r²SCAN run on BiSrBaSbO6 (R3), Ti_Bi, 1 in 4 finished: lattice constant a = 5.957 Å, lattice constant c = 14.51 Å, mean distance from the doped site to its 6 nearest neighbours = 2.049 Å, change in volume per atom = -2.774 %
r²SCAN run on HfPt6Cu (P4/mmm) finished: lattice constant a = 3.950 Å, lattice constant c = 7.823 Å
r2SCAN+D3(BJ) run on H3OBr (R3m), N substituting for O, 1 in 9 finished: lattice constant a = 5.036 Å, lattice constant c = 8.898 Å, mean distance from the doped site to its 3 nearest neighbours = 1.028 Å, change in volume per atom = 0.667 %
PBEsol run on Zn2SiO4-V (Imma), As substituting for Si, 1 in 4 finished: lattice constant a = 5.758 Å, lattice constant b = 11.86 Å, lattice constant c = 8.387 Å, mean distance from the doped site to its 4 nearest neighbours = 1.865 Å, change in volume per atom = 2.918 %
HSE06 run on ZrCaO3 (I4/mcm) finished: lattice constant a = 5.657 Å, lattice constant c = 8.221 Å, density = 4.527 g/cm³, mean distance to the nearest neighbour = 2.155 Å, mean distance from Ca to its 8 nearest neighbours = 2.659 Å; vs lab value: ZrCaO3 (perovskite type, Pnma): density = 4.621 g/cm³ (X-ray cell volume)
HSE06 run on LaCN2F (Cmcm), As substituting for N, 1 in 20 finished: lattice constant a = 3.850 Å, lattice constant b = 9.124 Å, lattice constant c = 7.962 Å, mean distance from the doped site to its nearest neighbour = 1.742 Å, change in volume per atom = 5.492 %
r²SCAN run on Zr6N5 (C2/m) finished: lattice constant a = 5.638 Å, lattice constant b = 9.738 Å, lattice constant c = 5.621 Å
r2SCAN+D3(BJ) run on S (P3_221) finished: lattice constant a = 4.437 Å, lattice constant c = 4.396 Å, density = 2.131 g/cm³, mean distance to the nearest neighbour = 2.069 Å, mean distance from S to its 2 nearest neighbours = 2.069 Å; vs lab value: S (S8 molecular solid, Fddd): density = 2.07 g/cm³ (298 K)
r²SCAN run on ZnPt7Si2 (I4/mmm) finished: lattice constant a = 3.959 Å, lattice constant c = 19.41 Å
r²SCAN run on Mg2ZrTi (P4mm) finished: lattice constant a = 2.989 Å, lattice constant c = 9.550 Å, density = 3.654 g/cm³, mean distance to the nearest neighbour = 2.983 Å, shortest distance between two atoms = 2.977 Å
r²SCAN run on Mg3Sc3Rh2 (P-62m), Lu substituting for Sc, 1 in 9 finished: lattice constant a = 7.548 Å, lattice constant c = 3.246 Å, mean distance from the doped site to its 12 nearest neighbours = 3.082 Å, change in volume per atom = 1.065 %
r²SCAN run on Pd3Sb2 (Ibam) finished: lattice constant a = 6.602 Å, lattice constant b = 10.91 Å, lattice constant c = 5.314 Å
r²SCAN run on Ta2CN (P-6m2), S_C, 1 in 8 finished: lattice constant a = 3.006 Å, lattice constant c = 11.61 Å, mean distance from the doped site to its 6 nearest neighbours = 2.376 Å, change in volume per atom = 2.190 %
r²SCAN run on Sn2NiPd (P4mm) finished: lattice constant a = 3.651 Å, lattice constant c = 5.386 Å, density = 9.310 g/cm³, mean distance to the nearest neighbour = 2.641 Å, mean distance from Pd to its 10 nearest neighbours = 2.886 Å
r²SCAN run on ZnRhSb (F-43m) finished: lattice constant a = 6.077 Å
r²SCAN run on WTa2 (P-3m1) finished: lattice constant a = 4.579 Å, lattice constant c = 2.846 Å, density = 17.54 g/cm³, mean distance to the nearest neighbour = 2.792 Å, shortest distance between two atoms = 2.792 Å
PBEsol run on Cu8Ge (I4/mmm) finished: lattice constant a = 7.626 Å, lattice constant c = 3.621 Å
r²SCAN run on Zr2Al4C5 (R-3m), Pt_Al (site 2 of 2), 25% Pt finished: lattice constant a = 3.349 Å, lattice constant c = 41.41 Å, mean distance from the doped site to its 4 nearest neighbours = 2.090 Å, change in volume per atom = 1.338 %
r²SCAN run on Ta2O5 (Cmmm), In_Ta, 1 in 12 finished: lattice constant a = 3.859 Å, lattice constant b = 13.12 Å, lattice constant c = 3.884 Å, mean distance from the doped site to its 6 nearest neighbours = 2.129 Å, change in volume per atom = 1.838 %
r²SCAN run on SnPdF6 (P-31c) finished: lattice constant a = 5.093 Å, lattice constant c = 9.904 Å
r2SCAN+D3(BJ) run on In3Te4 (R-3m), Al_In (site 1 of 2), 1 in 12 finished: lattice constant a = 4.268 Å, lattice constant c = 40.74 Å, mean distance from the doped site to its 6 nearest neighbours = 2.877 Å, change in volume per atom = -1.050 %
r²SCAN run on Ga5InP6 (Pmm2) finished: lattice constant a = 3.903 Å, lattice constant b = 11.74 Å, lattice constant c = 5.524 Å
r²SCAN run on LaNi4Ge2 (I4/mcm) finished: lattice constant a = 7.421 Å, lattice constant c = 7.442 Å, density = 8.410 g/cm³, mean distance to the nearest neighbour = 2.482 Å, shortest distance between two atoms = 2.384 Å
r²SCAN run on hexagonal CoMnGe, Si_Ge, 1 in 12 finished: lattice constant a = 4.057 Å, lattice constant c = 5.325 Å, mean distance from the doped site to its 11 nearest neighbours = 2.552 Å, change in volume per atom = -0.550 %
r2SCAN+rVV10 run on W3Se2Te4 (P-6m2), Sb_Se, 1 in 8 finished: lattice constant a = 3.471 Å, lattice constant c = 21.38 Å, mean distance from the doped site to its 3 nearest neighbours = 2.739 Å, change in volume per atom = 0.382 %
r²SCAN run on AgNbTaS4, isolated sheet finished: lattice constant a = 3.377 Å, height between the outermost atoms = 10.38 Å
r²SCAN run on CrCaF6 (R-3) finished: lattice constant a = 5.280 Å, lattice constant c = 14.23 Å; vs lab value: a = 5.336, c = 14.153 Å (diffraction)
r²SCAN run on Co2AlSi (Fm-3m), Ga substituting for Si, 1 in 8 finished: lattice constant a = 5.583 Å, mean distance from the doped site to its 8 nearest neighbours = 2.465 Å, change in volume per atom = 0.764 %
r²SCAN run on In2Y6O (Fm-3m) finished: lattice constant a = 9.688 Å
r²SCAN run on Nb4Ta2As3P3 (Cm), W_Nb (site 1 of 4), 1 in 12 finished: lattice constant a = 12.04 Å, lattice constant b = 3.408 Å, lattice constant c = 10.11 Å, mean distance from the doped site to its 6 nearest neighbours = 2.550 Å, change in volume per atom = -0.572 %
r²SCAN run on Ti7HfN4 (Imm2) finished: lattice constant a = 6.108 Å, lattice constant b = 6.989 Å, lattice constant c = 7.128 Å, density = 6.217 g/cm³, mean distance to the nearest neighbour = 2.069 Å, shortest distance between two atoms = 2.043 Å
r²SCAN run on InRh3Mg2 (P4/mmm), Al_In, 1 in 4 finished: lattice constant a = 3.121 Å, lattice constant c = 9.287 Å, mean distance from the doped site to its 8 nearest neighbours = 2.640 Å, change in volume per atom = -1.710 %